Calculated properties

HfGeO4 (P4/nbm), (100) surface, 10.2 Å film by HSE -> calculated electronic band gap 5.4 eV
Ba₂AgCu(11-20) (R3m), 4.6 Å thick film by HSE -> calculated electronic band gap 0.0 eV
ZnCN₂(110) (I-42d), 9.3 Å thick film by GGA-PBEsol -> calculated electronic band gap 3.2 eV [measured: bulk ZnCN2 (I-42d): band gap 4.32 eV (indirect gap)]
Pd4AuSn (C2/m), (110) surface, 10.7 Å film by r²SCAN -> calculated electronic band gap 0.0 eV
VSb3Se8 (R-3m), sheet, 1 layer by HSE06+D3(BJ) -> calculated electronic band gap 0.0 eV
Ta5RhPt4 (P4/mmm), (101) surface, 11.1 Å film by GGA-PBEsol -> calculated electronic band gap 0.0 eV
IrRhZnSn, (110)-cut slab, roughly 9 Å in thickness, outermost Ir sites occupied by Co by HSE -> calculated electronic band gap 0.0 eV
HgBr₂ (P-3m1), two-dimensional (2D) nanosheet, 3-layer stack by HSE06+D3 -> calculated electronic band gap 2.8 eV [measured: bulk HgBr2 (Cmc21): band gap 3.3 eV]
Mg3AuZn2 (P4/mmm), (110) surface, 7.0 Å film by WC -> calculated electronic band gap 0.0 eV
RhCo₂NiAl₄ (R-3m) by HSE -> calculated electronic band gap 0.0 eV
Zr₃VTe₈ (R-3m) by rVV10 -> calculated electronic band gap 0.0 eV
KNaLiAu₃P₂ (R3m) by vdW-DF-cx -> calculated electronic band gap 0.2 eV
La₃RhAl₃Ge₂ (P-62m) by HSE -> calculated electronic band gap 0.0 eV
GeSbTe₃ (P2₁/m), two-dimensional (2D) nanosheet, thickness 1 layer by SOGGA -> calculated electronic band gap 0.0 eV
Au₅BiS₄ (P-1) by r²SCAN -> calculated electronic band gap 0.2 eV
Ti₂Si (I4/mcm) by r²SCAN -> calculated electronic band gap 0.0 eV
SnHgSe₂ (R3m), two-dimensional (2D) nanosheet, thickness 1 layer by DFT-LDA -> calculated electronic band gap 0.4 eV
ZrSn₄S₁₀ (C2/m) by HSE06+D3(BJ) -> calculated electronic band gap 1.7 eV
Ga₂Al₃P₄As(010) (Imm2), 7.8 Å thick film by HSE -> calculated electronic band gap 2.0 eV
Ni₃Sb(100) (I4/mmm), 7.3 Å thick film by HISS -> calculated electronic band gap 0.0 eV
La₅PSe₄(110) (I4/mmm), 9.0 Å thick film by HSE -> calculated electronic band gap 0.0 eV
LaSeF(11-20) (P6₃/mmc), 8.4 Å thick film by HSE -> calculated electronic band gap 3.0 eV [measured: bulk LaSeF (P63/mmc): band gap 2.81 eV (powder, diffuse reflectance)]
Cu2SiS3 (Cmc21) by GLLB-SC -> calculated electronic band gap 3.0 eV [measured: Cu2SiS3 (phase not stated): band gap 2.56 eV]
SnSbTe₃ (P2₁/m), two-dimensional (2D) nanosheet, 2-layer stack by HSE -> calculated electronic band gap 0.0 eV
CuBiO₃, (001)-cut slab, with a thickness of about 13 Å, orientation given in the ordered crystal's own axes by PBEsol+D3(BJ) -> calculated electronic band gap 0.3 eV
TaPt₃Ni(001) (C2/c), 8.9 Å thick film by r²SCAN -> calculated electronic band gap 0.0 eV
K₂Al₂As₂O (P-1) by HSE -> calculated electronic band gap 2.7 eV
MnSn₄TeSe₄ (I4/m) by HSE -> calculated electronic band gap 0.6 eV
Sc6PtCu5 (Cmmm) by HSE -> calculated electronic band gap 0.0 eV
Hf₂TaSi₂, (100)-cut slab, with a thickness of about 14 Å, orientation given in the ordered crystal's own axes by rev-vdW-DF2 -> calculated electronic band gap 0.0 eV
La₅As₄Bi(110) (I4/mmm), 9.3 Å thick film by HSE -> calculated electronic band gap 0.0 eV
FrLiZnSe₂ (I-4m2) by HSE -> calculated electronic band gap 2.9 eV